Computed values

Compound  Symmetry  Functional  Volume [Å³/atom]  experiment
B6Gd  Pm-3m, No. 221  vdW-DF2  10  volume 9.93 Å³/atom (diffraction)
CuGa3K2Se6  C2/c, No. 15  DFT (LDA)  25  volume 26.18 Å³/atom (293 K, diffraction)
orthorhombic N2SiZn  -  HSEsol  10  -
EuGa2Se4  Fddd  revPBE+D3  25  volume 26.18 Å³/atom (diffraction)
Na2SiO3  Cmc21  HSEsol  13  volume 12.58 Å³/atom (diffraction)
defect chalcopyrite Ga2Se4Zn  I-4, No. 82  BEEF-vdW  25  -
Br3In  C2/m, No. 12  optB88-vdW  32  volume 30.33 Å³/atom (diffraction)
millerite (NiS)  R3m  revTPSS  13  volume 13.96 Å³/atom (diffraction)